DFT-PBEsol predicts that CrRh5V2 (Amm2) (remark: not the ground state) has a formation energy of -0.3 eV per atom.
DFT-PBEsol predicts that La3N3Ni2P2(100) surface (I4/mmm) (film thickness 7.5 Å) has a density of states within about 0.2 eV of the Fermi level of 0.524 states/eV per atom.
r2SCAN-L gives the B_Al defect in ordered In0.375Ga0.375Al0.25P (P222) (1/4 substitution) (remark: doubtful: it includes the strain energy of another functional's geometry) a substitution energy of 2.0 eV.
HSE12+SOC predicts that lead monoselenide(10-10) surface (P63/mmc) (film thickness 14.6 Å) has a computed band gap of 0.6 eV. As measured, bulk PbSe (Fm-3m) has a band gap of 0.26 eV (295 K, optical absorption edge).
DFT (r2SCAN) gives the v_Pd^{0} defect (12-fold site) in P2Pd5Sr2 (P4/mmm) (36-atom simulation cell) a largest shift of a host atom of 0.236 Å.
DFT-PBEsol gives HfMgSc2(110) surface (P4/mmm) (film thickness 9.0 Å) a work function of 3.5 eV.
PBEsol+U+D4 gives CdO4U (R-3m) a computed widest gap near the Fermi level of 2.663 eV and a computed gap between filled and empty levels of 2.663 eV.
hybrid DFT (HSE06) gives AgGaSc2(110) surface (P4/mmm) (film thickness 4.7 Å) (remark: doubtful: it includes the strain energy of another functional's geometry) a surface energy of 1.2 J/m².